compound; symmetry; system; theory; remark; result; lab value
NbIr2Al; Fm-3m; -; LDA; without LO-TO splitting; highest phonon wavenumber at q = 0 (without LO–TO splitting) 273 1/cm; -
rock-salt GaTe; Fm-3m; +1.5% biaxial strain in the (001) plane; optPBE-vdW; -; volume per atom 27.1 Å3/atom; unstrained GaTe (C2/m): volume 29.94 Å³/atom (diffraction)
cubic LiNaTe; #216; -; PET-MAD-S 1.6 (machine-learned potential); without LO-TO splitting; highest phonon wavenumber at q = 0 (without LO–TO splitting) 215 1/cm; -
tetragonal AuHfNbTi; #99; -; WC; -; "mean density of states in a window of roughly ±0.2 eV centred on EF 0.991 states/eV per atom; average electron speed at the Fermi level 3.644 10⁵ m/s"; -
orthorhombic Al2Ga3N5; #44; -; PBEsol; -; "lowest Γ-point phonon frequency excluding acoustic modes (imaginary reported as negative) 131.0 1/cm; directionally averaged lattice thermal conductivity κL at 300 K 89.61 W/m-K; average lattice thermal conductivity of the isotopically pure crystal at 300 K 95.75 W/m-K"; Al0.4Ga0.6N (alloy, P63mc): thermal conductivity 25 W/(m K) (300 K, 0.7 um thick HVPE film on sapphire, 3-omega)
rhombohedral Al3FeYZr; #160; -; r²SCAN; -; lowest Γ-point phonon frequency excluding acoustic modes (imaginary reported as negative) 126.4 1/cm; -
tetragonal CrHf4; #87; with the lattice vectors of Hf4W; HSE06; -; mean density of states in a window of roughly ±0.2 eV centred on EF 0.704 states/eV per atom; -
orthorhombic CaFe2Si2; #69; -; PBEsol; -; "mean density of states in a window of roughly ±0.4 eV centred on EF 0.881 states/eV per atom; near-EF spin polarization -37.71 %; largest atomic spin magnetic moment 0.726 μ_B"; -